Calculated properties

Crystal; Space group; System; Method; Cell volume per atom [Å³ per atom]; observed
TaWV2Ge2; P4mm; -; optB88-vdW; 15.2; -
ordered Sn0.5Ge0.5O2; I-4m2; -; PBEsol; 12.2; -
RbYSeTe; R3m; -; PBEsol; 32.6; -
Cu2Ag3; Immm; -; PBEsol; 14.6; -
In4Ga3P3As4; R3m; -; PBEsol; 24.6; -
CaAg2Ga; R-3m; -; HSE06; 22.5; -
SnHfSi2O8; Cmmm; -; r2SCAN+rVV10; 9.9; -
BaAu2Sb2; P21/m; -; LDA; 25.6; -
AgZn2AlS4; I-42m; -; r²SCAN; 20.4; -
Hf2NbN2; R-3m; -; PBEsol; 13.2; -
LuNi2B2C; I4/mmm; +1.5% uniaxial strain along [001]; AM05; 10.3; -
GaBiSe4; Cmmm; -; PBEsol+D3(BJ); 25.9; -
Zn4OTe3; P-43m; biaxial ε∥ = +1.5%, (001) plane; r2SCAN+SOC; 23.7; -
Cs2AgInCl6 double perovskite; Fm-3m; -; PBEsol; 28.0; volume 28.68 Å³/atom (213 K, diffraction)
hcp Ru; P63/mmc; +1.5% [0001] uniaxial strain; EAM (force field); 14.0; unstrained Ru (P63/mmc): volume 13.55 Å³/atom (diffraction)
CoCu2Pd2; P3m1; at 16 GPa; r2SCAN+rVV10; 12.9; -
TiPtAl2; P4/mmm; -; LDA; 14.5; -
CsLaIn2Br6; R3; -; WC; 40.6; -
KN3; P4/mmm; -; WC; 17.3; KN3 (I4/mcm): volume 16.62 Å³/atom (diffraction)
CaAgPtGe2; I-4m2; -; BLYP; 21.4; -
Hf2CN4; P-3m1; -; PET-OMAD-S (machine-learned potential); 12.1; -
CdAlSbTe; R3m; -; PET-OMAD-S (machine-learned potential); 31.4; -
B20 NiSi; -; -2.4% [001] uniaxial strain; r²SCAN; 11.1; unstrained NiSi (Pnma): volume 12.09 Å³/atom (diffraction)
ordered ZnS0.6Te0.4; C2; +3% [010] uniaxial strain; PET-OMat-S (machine-learned potential); 23.8; -